First-principles data

[TASK] Sr2MgB2S6 (C2/m): mh* (harmonic average over directions) = 0.734 mₑ
[DFT (r2SCAN)] BBaSe3 (P1), with the lattice vectors of BaBS3: calculated energy gap = 1.40 eV
[evGW@r2SCAN] Ge4HfN8Si (R3m): calculated lowest direct bandgap = 2.654 eV
[MACE-MPA-0 (machine-learned potential)] tungsten titanium nitride (WTi3N4) (Pmm2): bulk modulus K = 327 GPa
[HSE06+D3(BJ)] ordered GeS0.5Se0.5Te (P3m1): E_form = -0.06 eV/atom
[DFT (PBEsol)] potassium praseodymium yttrium sulfide (K3Pr2YS6) (C2/m): E_form = -1.87 eV/atom
[DFT (r2SCAN)] ordered Al0.5In0.5N (P-4m2), +1% uniaxial strain parallel to [100]: frequency of the lowest Γ-point optical mode (negative values denote imaginary frequencies) = 211.0 cm-1, relative permittivity εr (electronic contribution, averaged over directions) = 5.685, polarization-averaged long-wavelength refractive index = 2.384
[DFT (r2SCAN)] L10 RhV: lattice parameter along the a axis = 2.719 Å, c-axis lattice parameter = 3.624 Å, calculated density = 9.534 g/cm^3, nearest-neighbor distance averaged over all atoms = 2.642 Å [expt.: a = 2.749, c = 3.595 Å (diffraction)]